Simulation summary

[r2SCAN] monoclinic GaInSc2O6 (space group Cm), neutral Ga_{Sc} center (site 2 of 2), 30-atom supercell, referenced to the pure elements: formation energy E_f = 4.45 eV
[PET-OMat-S (machine-learned potential)] (111) cubic Fe3Ge surface (space group Pm-3m), 4.1 Å thick film: E_surf = 1.58 J/m^2
[PBEsol] trigonal ZnHgS2 (space group P3m1): lattice constant a = 3.948 Å, c-axis lattice parameter = 6.578 Å, ρ_calc = 6.173 g/cm³, mean nearest-neighbour (NN) spacing = 2.378 Å, shortest nearest-neighbor distance = 2.311 Å
[PBEsol] beta-Nb2N (space group P-31m), neutral N vacancy (site 1 of 2), 27-atom cell: N(E) within ~0.4 eV of EF = 0.517 states/eV per atom
[rev-vdW-DF2] monoclinic Sn2SSe (space group P21/m): lattice constant a = 4.411 Å, lattice constant b = 4.112 Å, c-axis lattice parameter = 11.45 Å, ρ_calc = 5.571 g/cm³, mean nearest-neighbour (NN) spacing = 2.700 Å, interaxial angle β in the conventional cell = 90.02 °
[LDA] MoSeTe, neutral Mo_{Se} center in a sheet, simulation box of 36 atoms: calculated maximum bandgap in the neighbourhood of the Fermi energy = 0.639 eV, calculated HOMO-LUMO gap = 0.000 eV
[PBEsol] monoclinic NbTaSc2O8 (space group P2) (remark: doubtful): hole effective mass (harmonic mean over directions) = 3.040 m₀
[PBEsol] rhombohedral Ca3SrO4 (space group R-3m): B0 = 109 GPa
[HSEsol] rhombohedral ScSbSe2Te (space group R3m), two-dimensional (2D) nanosheet, 3 monolayers (remark: doubtful): workfunction = 6.47 eV
[SevenNet-l3i5 (machine-learned potential)] (110) cubic Cu2Ni surface (space group Fm-3m), 9.4 Å thick film: E_surf = 1.23 J/m^2
[r²SCAN+rVV10] orthorhombic GaAl3N3As (space group Amm2) (remark: doubtful: the k-mesh, or the interpolation on it, may be too coarse): N(E) within ~0.4 eV of EF = 0.087 states/eV per atom
[MACE-MPA-0 (machine-learned potential)] tetragonal SiO2 (space group I-4) (remark: doubtful): mean atomic volume = 16.6 Å3/atom; vs measured: SiO2 (P3121): volume 12.62 Å³/atom (diffraction)
[PBE] CsRbSnBr6 (space group F-43m), (110) surface, 7.9 Å film: CBM depth below vacuum = 4.91 eV
[SCAN] tetragonal Zn2Li2AsP (space group P-4m2): hole effective mass (harmonic mean over directions) = 0.199 m₀, alloy formation enthalpy from the F-43m parent compounds LiZnP and LiZnAs = 4.641 meV atom⁻¹
[SevenNet-l3i5 (machine-learned potential)] AlGaO3 (space group Cm): mean atomic volume = 10.3 Å3/atom
[HSEsol] LiGaS2 (space group P3m1), neutral Li-on-Ga antisite, 36-atom cell (remark: doubtful): net spin magnetisation per cell = 2 μB